| Compound | Symmetry | System | Method | Result | experiment |
|---|---|---|---|---|---|
| W4Al4Bi3Sb | Imm2 | - | PET-OMat-S (machine-learned potential) | bulk modulus K 130 GPa | - |
| MoVS4 | P-6m2 | As on the S site (next to 3 Mo), sublattice concentration 1/16 | PBE+D3(BJ) | DOS near EF (about ±0.4 eV) 0.432 states/eV per atom; electron spin polarization in an energy window around EF -20.36 %; net μ_spin per cell 2.959 μB; largest local magnetic moment (spin contribution) 0.701 μB | - |
| TiSnSSe3 | Cm | - | PBE+D3(BJ) | E_f -0.74 eV atom⁻¹ | - |
| Ga3Te2S | - | sheet | HSE06@PBE | IP 5.91 eV | - |
| (10-10) HfZr2N3 surface | P-3m1 | 5.5 Å slab | PBEsol | WF 3.81 eV | - |
| Bi2Sb2Se3S3 | Pm | - | r2SCAN+D3(BJ) | harmonic average of the effective mass of holes over crystal directions 0.257 m_0 | - |
| Cd2ZnSTe2 | Imm2 | - | LDA | V/N 27.8 Å^3/atom | - |
| iridium dioxide | P42/mnm | - | PBE | V/N 10.9 Å^3/atom | volume 10.68 Å³/atom (diffraction) |